DFT results

When ReTe2 (space group P-3m1) is calculated with rev-vdW-DF2, the magnetic moment per atom is 0.34 μB/atom.
We ran r²SCAN on Ni3SeO6 (space group P21/c) and found that its magnetic moment per atom is 0.20 μB/atom.
When FeZnSSe (space group Cm) (biaxial ε∥ = +1.6%, (001) plane) is calculated with GGA-PBE, the magnetic moment per atom is 0.00 μB/atom.
When ordered Ba0.5Ca0.5RuO3 (space group I-42m) is calculated with GGA-PBE, the magnetic moment per atom is 0.39 μB/atom.
We ran GGA-PBEsol on the Ca-Ni compound CaNi5 (space group P6/mmm) (cell parameters taken from CaZn5) and found that its magnetic moment per atom is 0.43 μB/atom.
We ran RPBE on LaAuCoGe2 (space group I-4m2) and found that its magnetic moment per atom is 0.29 μB/atom.
When Cs2Ru2Fe2O7 (cesium ruthenium iron oxide) (space group P-1) is calculated with r²SCAN, the magnetic moment per atom is 0.00 μB/atom.
We ran r²SCAN on Mn3VGeO7 (space group P63) and found that its magnetic moment per atom is 0.00 μB/atom.
We ran rSCAN on rutile nickel(II) fluoride (space group P42/mnm) (biaxial ε∥ = +1.6%, (001) plane) and found that its magnetic moment per atom is 0.00 μB/atom.
We ran GGA-PBEsol on the Er-Cu-Al compound Er2CuAl3 (space group R-3m) (+1.6% [0001] uniaxial strain) and found that its magnetic moment per atom is 0.82 μB/atom.
When NdIr3B2 (neodymium iridium boride) (space group P6/mmm) (+2.4% [11-20] uniaxial strain) is calculated with GGA-PBEsol, the magnetic moment per atom is 0.56 μB/atom.
We ran GGA-PBEsol on the Mo-Co-Ni compound MoCoNi (space group P3m1) (remark: doubtful) and found that its magnetic moment per atom is 0.33 μB/atom.
When VHfSSe3 (space group P3m1) (+2% [11-20] uniaxial strain) is calculated with r2SCAN+rVV10, the magnetic moment per atom is 0.18 μB/atom.
We ran DFT-LDA on RbCuAlN2 (space group P-4m2) (-1% biaxial strain in the (001) plane) and found that its magnetic moment per atom is 0.18 μB/atom.
When Li2TiMoO4 (space group P-6m2) (on the lattice of Li2HfMoO4) is calculated with GGA-PBEsol, the magnetic moment per atom is 0.04 μB/atom.
When double perovskite Sr2NiTeO6 (space group C2/m) (on the lattice of Sr2ZnTeO6) is calculated with GGA-PBE, the magnetic moment per atom is 0.20 μB/atom.
When the Fe-Co-Pd-Ni compound Fe3CoPdNi7 (space group Pmm2) (biaxial ε∥ = +1.5%, (001) plane) is calculated with GGA-PBEsol, the magnetic moment per atom is 1.25 μB/atom.
We ran GGA-PBEsol on BaPaO3 (space group Pm-3m) and found that its magnetic moment per atom is 0.20 μB/atom.
We ran DFT-LDA on TiNbO4 (titanium niobium oxide) (space group P-4m2) and found that its magnetic moment per atom is 0.11 μB/atom.
When the Re-Co-Ga compound Re2CoGa (space group Fm-3m) is calculated with r²SCAN, the magnetic moment per atom is 0.39 μB/atom.
We ran PBE+U on LiLa4CoO8 (lithium lanthanum cobalt oxide) (space group Cmmm) and found that its magnetic moment per atom is 0.00 μB/atom.
We ran GGA-PBE on HgMn2SSe2 (space group Imm2) (cell parameters taken from HgZn2SSe2) and found that its magnetic moment per atom is 1.66 μB/atom.
We ran LDA (VWN) on VSnS2Se2 (space group P3m1) and found that its magnetic moment per atom is 0.17 μB/atom.
We ran GGA-PBEsol on W3VS5Se3 (space group P3m1) and found that its magnetic moment per atom is 0.06 μB/atom.
When Mn2PBr (space group Cm) ([100] axis strained by +2%, remaining dimensions unchanged) is calculated with r²SCAN, the magnetic moment per atom is 0.00 μB/atom.
We ran r²SCAN on CaCu5-type lanthanum pentanickel and found that its magnetic moment per atom is 0.29 μB/atom.
We ran DFT-LDA on a sheet of VSe2 (remark: doubtful) and found that its magnetic moment per atom is 0.00 μB/atom.
We ran DFT-LDA on the Fe-Co-Pd compound FeCo3Pd2 (space group P3m1) and found that its magnetic moment per atom is 1.33 μB/atom.
We ran GGA-PBE on L10 NiFe (space group P4/mmm) (10 GPa) and found that its magnetic moment per atom is 1.53 μB/atom. In the lab, NiFe (alloy, Fm-3m) at ambient pressure shows a saturation moment per atom of 1.64 μB (magnetic induction).
When Na2NiO2 (space group P-3m1) is calculated with GGA-PBE, the magnetic moment per atom is 0.25 μB/atom.
We ran r²SCAN on MnFeGe2 (space group P21) (-1.6% uniaxial strain along [100]) and found that its magnetic moment per atom is 1.07 μB/atom.
We ran PBE+U on Li5NiF8 (lithium nickel fluoride) (space group C2/m) and found that its magnetic moment per atom is 0.21 μB/atom.